Calculated properties

| Formula | Space group | System | Functional | Cell volume per atom [Å^3/atom] | measured |
|---|---|---|---|---|---|
| Si2CGe | P3m1 | under 12 GPa | GGA-PBE | 13.3 | - |
| RuSi (ruthenium monosilicide) | Pnma | - | PET-OMAD-S (machine-learned potential) | 13.2 | - |
| Ti6CN5 | C2/m | (001) plane strained biaxially by -1.5% | PET-OMat-S (machine-learned potential) | 9.5 | - |
| B2 AlNi | - | - | GGA-PBE | 12.1 | volume 11.96 Å³/atom (diffraction) |
| PbF4 (lead tetrafluoride) | I4/mmm | - | PET-MAD-S 1.6+D3(BJ) (machine-learned potential) | 14.7 | volume 14.48 Å³/atom (diffraction) |
| SnCd2ZnO4 | P3m1 | - | GGA-PBEsol | 15.4 | - |
| Ag2In2Si | Cm | - | PET-OMAD-S (machine-learned potential) | 19.6 | - |
| Ti2NbWCo8 | Pmm2 | (010) plane strained biaxially by -1% | SevenNet-l3i5 (machine-learned potential) | 12.2 | - |
| Ga4PAs2Sb | Pm | -0.5% biaxial strain in the (100) plane | GGA-PBEsol | 23.3 | - |
| Ca3NAs | Pm-3m | - | PBE+D3 | 21.0 | Ca3NAs (Pnma): volume 21.45 Å³/atom (diffraction) |
| SnGe2N4 | R3m | - | GGA-PBEsol | 11.1 | - |
| ordered AlP0.5Sb0.5 | R3m | (10-10) plane strained biaxially by -1.5% | GGA-PBEsol | 24.1 | - |
| TiSi (titanium monosilicide) | Cmmm | - | GGA-PBEsol | 14.1 | - |
| cubic zirconium carbide | - | under 10 GPa | GGA-PBE | 12.5 | ZrC (Fm-3m) at ambient pressure: volume 12.98 Å³/atom (298 K, diffraction) |
| Cu2Al3 | P-3m1 | - | r²SCAN | 14.5 | - |
| AlB5N6 | R32 | under uniaxial strain of +0.8% in the [11-20] direction | MACE-MPA-0+D3(BJ) (machine-learned potential) | 9.4 | - |